First-principles data

Compound & Symmetry & Theory & Remark & Result & experimental value \\
\hline
Rb2Hf3O8 & P21/m, monoclinic & HSE06 & - & calculated minimum direct band gap 4.85 eV; volumetric mass density 6.83 g/cc & - \\
Sn2PbPoTe2 & I4/mmm, tetragonal & HSE06 & - & calculated minimum direct band gap 0.32 eV & - \\
Li3PSe4 & Pmn21 & r2SCAN+rVV10 & - & calculated minimum direct band gap 2.31 eV & - \\
SiTeS & I212121, orthorhombic & HSE06 & - & calculated minimum direct band gap 1.81 eV; calculated energy gap including spin-orbit interaction 1.85 eV & - \\
Pt7I8Br6 & Cmce, orthorhombic & HSE06 & - & calculated minimum direct band gap 0.58 eV; calculated energy gap including spin-orbit interaction 0.54 eV & - \\
titanium tantalum oxide (Ti4Ta2O13) & C2/c, monoclinic & r2SCANh & - & calculated minimum direct band gap 3.63 eV; volumetric mass density 6.66 g/cc & - \\
thorium antimonide (Th3Sb4) & I-43d, cubic & r2SCANh & - & calculated minimum direct band gap 0.76 eV; volumetric mass density 9.32 g/cc; E_compound − E_competing phases -104 meV per atom & - \\
strontium ruthenium oxide (Sr4RuO6) & R-3c, rhombohedral & HSE06 & - & calculated minimum direct band gap 1.94 eV & - \\
Ti3Po2O10 & Pbcn & HSE06 & - & calculated minimum direct band gap 3.85 eV; calculated energy gap including spin-orbit interaction 3.21 eV; volumetric mass density 6.78 g/cc; E_compound − E_competing phases 28 meV per atom & - \\
Sn3Ca2Si3O11 & P-6, hexagonal & r2SCAN+rVV10 & - & calculated minimum direct band gap 2.89 eV & - \\
VNbLaBaO6 & C2/m, monoclinic & r2SCAN & - & calculated minimum direct band gap 0.56 eV & - \\
beryllium manganese sulfide (Be3MnS4) & I-42m, tetragonal & HSE06 & - & calculated minimum direct band gap 3.47 eV & - \\
TaHfO3N & Amm2, orthorhombic & HSE06 & - & calculated minimum direct band gap 3.95 eV; calculated energy gap including spin-orbit interaction 3.49 eV & Ta0.5Hf0.5N0.5O1.5 (alloy, P21/c): smallest direct gap = 2.66 eV (diffuse reflectance), band gap = 2.27 eV (diffuse reflectance) \\
sodium beryllium phosphide (NaBeP) & P4/nmm, tetragonal & r2SCAN & - & calculated minimum direct band gap 2.01 eV & - \\
Pd2PtS3 & P42/mmc & HSE06 & - & calculated minimum direct band gap 1.07 eV & - \\
lithium zinc gallium oxide (LiZnGaO3) & C222, orthorhombic & HSE06 & - & calculated minimum direct band gap 3.87 eV; volumetric mass density 4.74 g/cc; E_compound − E_competing phases 22 meV per atom & - \\
Be3CoS4 & Pmn21 & HSE06 & - & calculated minimum direct band gap 3.44 eV & - \\
Rb5ErBr8 & C2/m & HSE06 & 4f levels left out & calculated minimum direct band gap 5.15 eV & - \\
silver zinc oxide (Ag2ZnO2) & P21/c, monoclinic & HSE06 & - & calculated minimum direct band gap 1.54 eV & - \\
Ge3SiO8 & Cmmm & HSE06 & - & calculated minimum direct band gap 4.52 eV; volumetric mass density 5.83 g/cc; E_compound − E_competing phases 60 meV per atom & - \\
cesium gallium antimonide (Cs2GaSb2) & Pnma, orthorhombic & HSE06 & - & calculated minimum direct band gap 1.53 eV & - \\
bismuth oxide (Bi2O3) & R-3c, rhombohedral & r2SCANh & - & calculated minimum direct band gap 3.78 eV; volumetric mass density 9.62 g/cc & Bi2O3 (bismite, P21/c): density = 9.37 g/cm³; Bi2O3 (β, tetragonal, P-421c): band gap = 2.58 eV \\
GaZnCaSi5As2 & P-3m1, trigonal & HSE06 & - & calculated minimum direct band gap 1.45 eV & - \\
Nb3Er3Sr4Ba2O18 & C2/m, monoclinic & HSE06 & 4f levels left out & calculated minimum direct band gap 4.79 eV; calculated energy gap including spin-orbit interaction 4.72 eV & - \\